First-principles data

compound & space group & system & lab value & method & remark & result \\
\hline
triclinic Li$_3$CoB$_3$O$_7$ & #2 & - & - & r2SCAN & - & theoretical band gap on the k-point mesh, which may exceed the true gap (0 if below 0.1 eV) 1.65 eV \\
hexagonal Mo$_3$SnSe$_8$ & #187 & - & - & GFN1-xTB (tight binding) & doubtful: it relaxed to a cell whose proportions differ from the given one's by over 8%; without LO-TO splitting & maximum zone-center phonon frequency (no LO-TO splitting) 287 cm^-1 \\
wurtzite zinc(II) sulfide & #186 & ε_[1$\bar{1}$00] = -1.5%, uniaxial & - & PBE & - & strain averaged over the two transverse directions 0.423 % \\
ZrS2 & - & sheet, +4% uniaxial strain along a shortest lattice vector, other dimensions held & - & LDA & - & energy relative to the unstrained structure 13.19 meV per atom; uniaxial stress (tension positive) 2.924 N/m \\
Nd2PtO4 & Cmmm & on the lattice of Nd2NiO4 & - & HSE06 & - & net magnetization 0.00 μB/atom \\
VTa2NbO8 & Pm & - & - & r2SCAN & - & net magnetization 0.24 μB/atom \\
hexagonal SnSSe & #186 & biaxially strained by +0.75% in the (0001) plane & - & PBE+D3(BJ) & - & energy relative to the unstrained structure 1.075 meV per atom; average in-plane stress (tensile positive) 0.964 GPa \\
trigonal Sn$_5$S$_3$Se$_7$ & #156 & - & - & SevenNet-0+D3(BJ) (machine-learned potential) & - & C$_{44}$ 7.07 GPa; Poisson's ratio (Hill) 0.339 \\
B$_2$PN & - & 2D form, -3% in-plane biaxial strain & - & AM05 & - & frequency of the lowest Γ-point optical mode (negative values denote imaginary frequencies) -123.7 cm^-1 \\
monoclinic HgZn$_5$S$_4$Se$_2$ & #8 & - & - & PBEsol & - & theoretical minimum vertical band gap 0.801 eV \\
trigonal W$_2$SSe$_3$ & #156 & ε_[1$\bar{1}$00] = +0.75%, uniaxial & - & r²SCAN+rVV10 & - & volume per atom 20.1 Å³ per atom \\
tetragonal BaInP & #109 & external pressure of 1.5 GPa & - & PBEsol & - & lattice parameter a 4.744 Å; c-axis lattice parameter 14.92 Å; theoretical density 5.601 g/cm^3; average nearest-neighbor distance ⟨d$_{NN}$⟩ 2.805 Å; shortest bond length from Ba to its first coordination sphere 3.318 Å; maximum first-shell Ba–neighbour separation r$_{max}$ 3.639 Å \\
tetragonal CeRuPO & #129 & external pressure of 15 GPa & CeRuPO (tetragonal ZrCuSiAs type, P4/nmm) at ambient pressure: saturation moment per atom = 0.3 μB (single crystal, in a saturating field, in the basal plane, magnetization) & PBEsol & doubtful & net magnetization 0.00 μB/atom \\
ZnB4Sn & Pmmm & - & - & TPSS & doubtful: it includes the strain energy of another functional's geometry & ΔE$_f$ 0.46 eV per atom \\
ScInGa2Se6 & P-3m1 & - & - & PBE & - & ΔE$_f$ -0.72 eV per atom \\
tetragonal Cs$_2$HgO$_2$ & #139 & biaxially strained by +2% in the (001) plane & - & PBE & - & theoretical minimum vertical band gap 2.129 eV \\
SnAl2SiO6 & R3 & on the lattice of SnAl2GeO6 & - & HSE06@PBE & - & theoretical minimum vertical band gap 3.333 eV \\
orthorhombic BaSrTa$_2$O$_6$ & #38 & - & - & SevenNet-0 (machine-learned potential) & without LO-TO splitting & maximum zone-center phonon frequency (no LO-TO splitting) 451 cm^-1 \\
cubic Nb$_3$TaN$_4$ & #221 & at the lattice parameters of Nb$_3$VN$_4$ & - & PBE & - & theoretical band gap E$_g$ 0.00 eV \\
NiPd3Ge4 & Pm & -1.2% biaxial strain in the (001) plane & - & PBEsol & - & volume per atom 15.0 Å³ per atom \\
rhombohedral Hf$_2$Zr$_3$N$_5$ & #166 & ε_[1$\bar{1}$00] = -2.4%, uniaxial & - & PBEsol & - & volume per atom 11.5 Å³ per atom \\
NbTi5O12 & C2/m & -1.6% biaxial strain in the (001) plane & - & PET-MAD-S 1.6 (machine-learned potential) & - & energy relative to the unstrained structure 6.928 meV per atom; average in-plane stress (tensile positive) -6.631 GPa \\
CSi2 & Cm & - & - & PET-MAD-S 1.6 (machine-learned potential) & - & G$_{VRH}$ 98.30 GPa; Young's modulus E in the Hill approximation 240.5 GPa \\
tetragonal MgLaLuO$_4$ & #107 & external pressure of 12 GPa & - & r2SCAN & - & electron band mass 0.53 m_e \\
trigonal LaLuO$_3$ (lanthanum lutetium oxide) & #164 & - & - & r2SCAN & doubtful: it includes the strain energy of another functional's geometry & ΔE$_f$ -3.79 eV per atom \\
monoclinic ZrTiCl$_8$ & #3 & - & - & PBE+D3(BJ) & - & volume per atom 26.2 Å³ per atom \\
tetragonal HfGeO$_4$ (hafnium germanate) & #115 & - & - & PBE & - & electron band mass 0.26 m_e \\
HfZrTi2O8 & Pm & -2% uniaxial strain along [001] & - & MACE-MPA-0+D3(BJ) (machine-learned potential) & - & energy relative to the unstrained structure 0.932 meV per atom; uniaxial stress σ (positive in tension) -0.753 GPa \\
orthorhombic Cs$_2$TaNbO$_6$ & #25 & - & - & HSE06@PBE & - & theoretical band gap E$_g$ 3.87 eV \\
ThSb2 & P4/nmm & +1.5% biaxial strain in the (110) plane & - & PBEsol & - & strain along the (110) plane normal -0.720 % \\
rock-salt sodium fluoride & #225 & - & band gap = 11.9 eV & RPBE & - & theoretical minimum vertical band gap 5.986 eV \\
tetragonal InScN$_2$ & #115 & biaxially strained by +0.5% in the (001) plane & - & SevenNet-l3i5+D3(BJ) (machine-learned potential) & - & energy relative to the unstrained structure 0.275 meV per atom; average in-plane stress (tensile positive) 0.589 GPa \\